Within PET-MAD-S 1.6 (machine-learned potential), ordered Sn0.125Ge0.625Si0.25 [P3m1] (P3m1 ordering, 10% unlike pairs) is found to have a volume of 23.6 Å³/atom.
A two-dimensional structure of PbSn3O4 (uniaxial strain of +1.6% in the sheet plane, transverse to the shortest primitive vector) was studied in optB86b-vdW, where its calculated band gap equals 2.56 eV.
zinc diselenide [P-3m1] was studied in r2SCAN+D3(BJ) (remark: doubtful: it includes the strain energy of another functional's geometry), where its formation energy equals -0.14 eV/atom.
GeSi3C3Sn [P3m1] was studied in r²SCAN (remark: doubtful: it includes the strain energy of another functional's geometry), where its formation energy equals 0.35 eV/atom.
Pt3LaB [P6/mmm] (biaxially strained by -1.6% in the (0001) plane) was studied in MACE-MPA-0 (machine-learned potential), where its energy relative to the unstrained cell equals 8.956 meV/atom and its mean in-plane stress, positive in tension equals -5.421 GPa.
WZrN2 [P-3m1] was studied in GGA-PBEsol, where its density equals 11.59 g/cm³, its mean distance to the nearest neighbour equals 2.206 Å, its lattice constant a equals 2.918 Å, its lattice constant c equals 5.886 Å and its mean distance from the W site to its 6 nearest neighbours equals 2.173 Å.
Within GGA-PBE, HfAl2CaO6 [R32] is found to have a lattice constant a of 5.245 Å, a lattice constant c of 12.67 Å, a density of 6.082 g/cm³ and a mean distance to the nearest neighbour of 1.948 Å.
TaNbBi2 [Pc] was studied in GGA-PBE (remark: doubtful: it includes the strain energy of another functional's geometry), where its formation energy equals 0.42 eV/atom.
Within HSEsol, a two-dimensional structure of stannic selenide (fixed SnS2 cell) is found to have an electron affinity of 4.90 eV.
Within RPBE, alpha-elemental iron (6 GPa) is found to have a magnetic moment of 2.21 μB/atom. In the lab, Fe (Im-3m) at ambient pressure shows a saturation moment per atom of 2.216 μB (extrapolated to 0 K).
Within GGA-PBEsol, Ti3La2Li2O10 [I4/mmm] is found to have a hole mass (harmonic mean over directions) of 1.450 m_e.
SnHfSSe3 [P3m1] was studied in PET-MAD-S 1.6+D3(BJ) (machine-learned potential), where its bulk modulus equals 37 GPa.
orthorhombic ZnGeN2 [Pna21] (+1% biaxial strain in the (001) plane) was studied in PBE0@PBE, where its calculated smallest direct gap equals 3.551 eV. In experiments on unstrained ZnGeN2 (orthorhombic, Pna21), the band gap is 3.3 eV.
Within GLLB-SC, tantalum(V) oxide [Cmmm] (biaxially strained by +1% in the (100) plane) (remark: doubtful) is found to have an electron effective mass of 0.57 m_e.
beta-LiAl [Fd-3m] (-2% biaxial strain in the (111) plane) was studied in GGA-PBEsol, where its lowest optical phonon at the zone centre (negative if imaginary) equals 271.7 cm⁻¹.
ordered PbS0.8Se0.2 [I4/mmm] (4.5 GPa) was studied in GGA-PBE, where its volume equals 25.7 Å³/atom.
Within PET-OMAD-S+D3(BJ) (machine-learned potential), a two-dimensional structure of ordered In0.5Ga0.5S (fixed InGaSe2 cell) is found to have a lowest optical phonon at the zone centre (negative if imaginary) of 49.21 cm⁻¹.
copper was studied in PET-OMat-S (machine-learned potential), where its bulk modulus equals 145 GPa. Experimentally, it has a bulk modulus of 137 GPa (300 K).
Cd3AgAu3Co [P4mm] was studied in PET-OMat-S (machine-learned potential), where its formation energy equals 0.03 eV/atom.
Within GGA-PBEsol, ordered Ge1.5Si1.5N4 [Cc] (biaxially strained by -1% in the (100) plane) is found to have a calculated band gap of 3.40 eV.
Within rVV10, GeSnSe2Te [R3m] is found to have a volume of 27.6 Å³/atom.
Within r²SCAN, hcp Li [P63/mmc] (+5.4% shear strain between [11-20] and [1-100]) is found to have a lowest optical phonon at the zone centre (negative if imaginary) of 105.4 cm⁻¹.
Within GGA-PBEsol, pyrochlore ytterbium dititanate (biaxially strained by +3% in the (001) plane) (remark: without LO-TO splitting) is found to have a highest zone-center phonon of 772 cm-1.
Within GGA-PBEsol, EuSnN2 [P3m1] (+1.6% biaxial strain in the (0001) plane) is found to have a mean Fermi velocity of 0.892 10⁵ m/s and a largest spin moment on one atom of 6.437 μB.
VBiC2 [P63mc] was studied in PBE+D3(BJ), where its formation energy equals 0.92 eV/atom.
Ga2SeS [R3m] was studied in PET-MAD-S 1.6+D3(BJ) (machine-learned potential) (remark: without LO-TO splitting), where its highest zone-center phonon equals 340 cm-1. In the lab, GaSe0.5S0.5 (alloy, layered hexagonal, P63/mmc) shows a highest zone-centre phonon of 340 cm⁻¹ (Raman spectroscopy).
Zn2TlNaBr6 [Pmm2] (5 GPa) was studied in SCAN, where its calculated band gap equals 2.59 eV.
CuAu-ordered Ga0.5Al0.5N was studied in HSE06@PBE, where its calculated band gap equals 3.95 eV.
FeCuCa2O4 [P4/mmm] (biaxially strained by +3.6% in the (001) plane) was studied in rigid-ion Morse (force field) (remark: doubtful: it relaxed to a cell whose proportions differ from the given one's by over 8%), where its volume equals 12.0 Å³/atom.
Within r²SCAN, ordered W0.25Mo0.75N [P63mc] (7.5 GPa) is found to have a volume of 9.9 Å³/atom.
B11 AgZr [P4/nmm] was studied in GGA-PBE, where its resistivity times mean free path, ρλ (in the basal plane) equals 12.13 10⁻¹⁶ Ω m² and its resistivity times mean free path, ρλ (along c) equals 16.07 10⁻¹⁶ Ω m².
CuLiBr2 [P-4m2] (biaxially strained by -1.5% in the (001) plane) was studied in r2SCAN+D3(BJ), where its energy relative to the unstrained cell equals 0.801 meV/atom and its mean in-plane stress, positive in tension equals -0.378 GPa.